{"formula": "ordered CdTe₀.₂₅S₀.₇₅", "sg": "P-43m", "xc": "Stillinger-Weber (force field)", "average volume per atom [Å³ per atom]": 27.0}
{"formula": "eta-AuSn4", "sg": "Ccce", "xc": "MACE-MPA-0 (machine-learned potential)", "average volume per atom [Å³ per atom]": 26.2, "expt.": "AuSn4 (Aea2): volume = 24.84 Å³/atom (diffraction)"}
{"formula": "MoTi", "sg": "Cmmm", "case": "uniaxial [010] strain of -1.6%", "xc": "DFT-PBE", "average volume per atom [Å³ per atom]": 15.9}
{"formula": "VGaMg₂P₄", "sg": "I-4", "xc": "PET-OMAD-S (machine-learned potential)", "average volume per atom [Å³ per atom]": 21.9}
{"formula": "Nb₄NaO₅F", "sg": "P4/mmm", "xc": "DFT-r2SCAN", "average volume per atom [Å³ per atom]": 12.9}
{"formula": "ZnPbS₂", "sg": "P3m1", "xc": "r2SCAN+rVV10", "average volume per atom [Å³ per atom]": 25.7}
{"formula": "ordered Zr₀.₅Ti₀.₅Ge", "sg": "P-6m2", "case": "P-6m2 symmetry prior to optimization", "xc": "DFT (LDA)", "average volume per atom [Å³ per atom]": 17.9}
{"formula": "orthorhombic nickel monosilicide", "sg": "Pnma", "case": "at 4 GPa", "xc": "PET-OMAD-S (machine-learned potential)", "average volume per atom [Å³ per atom]": 11.6, "expt.": "NiSi (Pnma) at ambient pressure: volume = 12.10 Å³/atom (diffraction)"}
{"formula": "ordered Mg₀.₇₅Zn₀.₂₅O", "sg": "Cmmm", "xc": "PBE+D3", "average volume per atom [Å³ per atom]": 9.5}
{"formula": "FeB-type TiSi", "sg": "Pnma", "case": "-0.75% biaxial strain in the (001) plane", "xc": "PET-OMat-S (machine-learned potential)", "average volume per atom [Å³ per atom]": 14.8}
{"formula": "ordered Pd₂Ge₀.₅Si₀.₅", "sg": "P-6m2", "xc": "DFT-PBEsol", "average volume per atom [Å³ per atom]": 14.2}
{"formula": "Ti3AlGe", "sg": "Pm-3m", "xc": "DFT-r2SCAN", "average volume per atom [Å³ per atom]": 20.2}
{"formula": "Ti₆WTaC₈", "sg": "P2/m", "case": "uniaxial [010] strain of -1.5%", "xc": "DFT-PBEsol", "average volume per atom [Å³ per atom]": 10.0}
{"formula": "ordered CdSe₀.₅Te₀.₅", "sg": "P-4m2", "xc": "PET-OMat-S (machine-learned potential)", "average volume per atom [Å³ per atom]": 33.1}
{"formula": "1T-platinum diselenide", "sg": "P-3m1", "xc": "PBE+D3(BJ)", "average volume per atom [Å³ per atom]": 19.7, "expt.": "volume = 20.18 Å³/atom (diffraction)"}
{"formula": "NiFeSi₂O₆", "sg": "R-3", "case": "(0001) biaxial strain, ε = +2%", "xc": "DFT-PBE", "average volume per atom [Å³ per atom]": 11.1}
{"formula": "Al₃Cu₃Co", "sg": "Imm2", "case": "(100) biaxial strain, ε = +0.75%", "xc": "DFT-PBEsol", "average volume per atom [Å³ per atom]": 12.4}
{"formula": "Sb₃As", "sg": "R-3m", "xc": "DFT (LDA)", "average volume per atom [Å³ per atom]": 27.6}
{"formula": "iron monoboride", "sg": "Cmcm", "xc": "DFT-PBE", "average volume per atom [Å³ per atom]": 8.0, "expt.": "FeB (Pnma): volume = 8.23 Å³/atom (300 K, diffraction)"}
{"formula": "CdMnS2", "sg": "C2/m", "case": "+1% biaxial strain in the (001) plane", "xc": "PET-OMat-S (machine-learned potential)", "average volume per atom [Å³ per atom]": 19.5}
{"formula": "TiHf₂O₆", "sg": "P-3m1", "case": "at 15 GPa", "xc": "DFT-PBEsol", "average volume per atom [Å³ per atom]": 9.7}
{"formula": "Ho3Bi3V2O14", "sg": "R-3m", "xc": "PBE+U", "average volume per atom [Å³ per atom]": 13.5}
{"formula": "TaIrCo2", "sg": "P4/mmm", "xc": "DFT-PBEsol", "average volume per atom [Å³ per atom]": 12.7}
{"formula": "zinc selenide", "case": "(111) biaxial strain, ε = +2%", "xc": "PBE+D3(BJ)", "average volume per atom [Å³ per atom]": 23.2, "expt.": "unstrained ZnSe (F-43m): volume = 22.55 Å³/atom (diffraction)"}